DFT results

## Pd<sub>2</sub>RhY<sub>2</sub>LaSi<sub>3</sub> (Amm2, No. 38)
MACE-MPA-0 (machine-learned potential) results
remark: without LO-TO splitting
highest zone-center phonon: 268 cm-1

## Ta-Mn-Ni compound TaMnNi<sub>6</sub> (P4/mmm, No. 123)
rVV10 results
density of states within about 0.2 eV of the Fermi level: 0.465 states/eV per atom
spin polarisation near the Fermi level: 19.43 %
shear modulus (Hill average): 93.68 GPa
Young's modulus (Hill average): 242.3 GPa
elastic constant C11: 340.6 GPa
elastic constant C12: 90.86 GPa

## Li-Mg-Pd-Pb compound LiMgPdPb (F-43m, No. 216)
HSE06 results
theoretical band gap: 0.0 eV

## Mg3LaHf2 (P4/mmm)
revTPSS results
remark: doubtful: it includes the strain energy of another functional's geometry
formation energy: 0.2 eV/atom

## Ti-Al compound TiAl<sub>2</sub> (Cmmm, No. 65), under biaxial strain of +1.5% in the (100) plane
HSE06 results
volume: 16 Å³/atom
experiment: unstrained TiAl2 (Cmmm): volume = 16.09 Å³/atom (diffraction)

## lithium copper lead chloride LiCuPb<sub>2</sub>Cl<sub>6</sub> (R3, No. 146)
DD-r2SCANH results
theoretical smallest direct gap: 4.662 eV
median energy of the optical transitions: 8.896 eV

## copper tungsten oxide Cu<sub>2</sub>WO<sub>5</sub> (C2/m, No. 12)
r²SCAN results
lattice constant a: 9.504 Å
lattice constant b: 6.578 Å
lattice constant c: 8.138 Å
density: 5.975 g/cm³
mean distance to the nearest neighbour: 1.840 Å
β of the conventional cell: 121.3 °

## Nb, -1% strain applied along the [001] axis
ADP (force field) results
energy relative to the unstrained cell: 0.927 meV/atom
uniaxial stress, positive in tension: -1.631 GPa

## Hf₃AuN (Pm3̄m)
HSE06 results
theoretical band gap: 0.0 eV

## C₁₂H₈AgN₅O₃ (C2), at p = 3 GPa
r2SCAN+D3(BJ) results
longest distance from H to its first shell of neighbours: 1.080 Å
change in volume: -12.38 %

## GeBi<sub>2</sub>Sb<sub>2</sub>Se<sub>7</sub> (P-3m1, No. 164)
TASK results
electron effective mass: 0.21 m_e

## Pd-Mn compound Pd<sub>4</sub>Mn<sub>5</sub> (Immm, No. 71)
PBEsol results
remark: not the ground state
magnetic moment: 2.2 μB/atom

## IrRhZnAl (P4222)
PBEsol results
remark: doubtful
density of states within about 0.4 eV of the Fermi level: 0.329 states/eV per atom

## B2PAs (Cm)
GFN1-xTB (tight binding) results
volume: 13 Å³/atom

## Hf2GaC (R3m)
r²SCAN results
density of states within about 0.2 eV of the Fermi level: 0.240 states/eV per atom
mean Fermi velocity: 6.428 10⁵ m/s
shear modulus (Hill average): 105.0 GPa
Young's modulus (Hill average): 254.0 GPa
elastic constant C11: 309.7 GPa
elastic constant C12: 74.86 GPa

## MoK<sub>2</sub>Br<sub>5</sub>I (I4mm, No. 107)
HSE06 results
magnetic moment: 0.2 μB/atom

## rhenium molybdenum telluride Re<sub>2</sub>MoTe<sub>6</sub> (P-6m2, No. 187)
rev-vdW-DF2 results
volume: 27 Å³/atom

## scandium vanadium tantalum oxide ScVTa<sub>2</sub>O<sub>8</sub> (P2, No. 3), under biaxial strain of +3% in the (001) plane
LDA results
theoretical band gap: 0.0 eV

## zirconium tantalum platinum germanide ZrTa<sub>3</sub>Pt<sub>2</sub>Ge<sub>4</sub> (Cm, No. 8), +0.5% strain applied along the [001] axis
r²SCAN results
longest distance from Ge to its first shell of neighbours: 2.955 Å
mean transverse strain: -0.178 %

## PuIn3 (Pm-3m)
HSE06 results
density of states within about 0.4 eV of the Fermi level: 0.913 states/eV per atom

## vanadium cobalt silicide VCo<sub>4</sub>Si<sub>5</sub> (P3m1, No. 156)
r²SCAN results
formation energy: -0.3 eV/atom

## Pb5Se4Te (P-6m2)
PBEsol results
electron effective mass: 0.21 m_e

## BiSb3S2Se2Te2 (Pm), -2.4% uniaxial strain along [100]
HSE06+D3 results
lattice constant a: 6.890 Å
lattice constant b: 4.090 Å
lattice constant c: 10.50 Å
density: 6.090 g/cm³
mean distance to the nearest neighbour: 2.765 Å
shortest distance from Se to its first shell of neighbours: 2.939 Å

## CaRb<sub>2</sub>Se<sub>2</sub>O<sub>8</sub> (R-3m, No. 166), using the Rb<sub>2</sub>PbSe<sub>2</sub>O<sub>8</sub> cell parameters
SevenNet-l3i5 (machine-learned potential) results
shear modulus (Hill average): 11.38 GPa
Young's modulus (Hill average): 29.53 GPa
elastic constant C11: 46.99 GPa
elastic constant C12: 25.78 GPa
elastic constant C13: 9.77 GPa
elastic constant C33: 39.04 GPa

## sodium silver manganese telluride NaAgMnTe<sub>2</sub> (Cm, No. 8), under an applied pressure of 1 GPa
r²SCAN results
hole mass (harmonic mean over directions): 0.365 m_e
largest spin moment on one atom: 4.336 μB

## CF<sub>4</sub> (Fdd2, No. 43)
PET-MAD-S 1.6+D3(BJ) (machine-learned potential) results
volume: 12 Å³/atom
experiment: CF4 (C2/c): volume = 13.32 Å³/atom (diffraction)

## C4H9Cl2F3O3PTeSb (P21/c)
MS-PBEl results
hole mass (harmonic mean over directions): 3.582 m_e

## ordered CaSe<sub>0.25</sub>Te<sub>0.75</sub> (Cmmm, No. 65)
LDA results
theoretical smallest direct gap: 1.350 eV

## Fe-Pt-Ni compound FePtNi<sub>4</sub> (Cmmm, No. 65)
PBEsol results
magnetic moment: 1.0 μB/atom

## Co-Au-In-Sn compound Co<sub>2</sub>Au<sub>2</sub>In<sub>3</sub>Sn (Pmm2, No. 25)
PBEsol results
magnetic moment: 0.2 μB/atom

## ZrTeFI (R3m, No. 160)
r2SCAN+D3(BJ) results
formation energy: -2.0 eV/atom

## scandium silver hafnium sulfide ScAgHfS<sub>4</sub> (Imma, No. 74)
LDA results
hole mass (harmonic mean over directions): 0.341 m_e